PET-MAD-S 1.6+D3(BJ) (machine-learned potential) run on Bi4Sb2Te9 in C2/m finished: bulk modulus B0 = 28 GPa
DFT (PBEsol) run on ordered In0.25Al0.75As in I4/mmm, substitutional germanium on the aluminum site (Ge_{Al}) (site 2 of 2), substituted fraction x = 1/12 finished: unit-cell parameter a = 5.378 Å, c-axis length = 10.75 Å, average bond length at the dopant site (6 nearest neighbors) = 2.680 Å, relative change in volume per atom = 0.266 %
DFT (PBEsol) run on ZrPtGe in F-43m, (110) surface, 8.7 Å film finished: E_vac − E_CBM = 3.95 eV
PW91 run on Cu2Sb-type manganese aluminum germanide, (001) slab, 17.5 Å thick layer (remark: doubtful: it includes the strain energy of another functional's geometry) finished: surface energy per unit area = 1.21 J m-2
DFT (PBEsol) run on Sr3BaHF7 in Amm2 finished: atomic volume = 16.8 Å^3/atom
DFT (PBE) run on ordered Cd0.5Zn0.5S0.5Se0.5 in R3m, substitutional aluminum on the zinc site (Al_{Zn}), substituted fraction x = 1/7 finished: calculated largest energy gap near the Fermi level = 0.542 eV, calculated ε(lowest unoccupied) − ε(highest occupied) = 0.000 eV [experiment: Cd0.5Zn0.5S0.5Se0.5 (wurtzite, P63mc): band gap = 2.45 eV (film, 300 K, optical transmission)]
DFT (PBE) run on ordered GeTe0.5S0.5 in Pm finished: theoretical density = 4.795 g/cc, mean NN distance = 2.560 Å, mean Te–neighbor distance (3 nearest neighbors) = 2.835 Å, mean S–neighbor distance (3 nearest neighbors) = 2.511 Å
DFT (PBE) run on rutile tungsten dioxide in P4_2/mnm, (100) slab, 10.0 Å thick layer finished: surface energy per unit area = 1.49 J m-2
PET-MAD-S 1.6 (machine-learned potential) run on zinc-blende GaAs in F-43m, (110) surface, 16.3 Å film finished: surface energy per unit area = 0.66 J m-2 [experiment: surface energy = 0.86 J/m² (zinc-blende, (110) face)]
DFT (PBEsol) run on AlBN2 in R3m finished: formation energy = -1.01 eV/atom
DFT (PBE) run on CoCl2, sheet finished: largest atomic spin magnetic moment = 2.570 μ_B
HSE06@PBE run on HfZrSe4 in P2/c, sheet, 1 layer finished: E_vac − E_CBM = 4.63 eV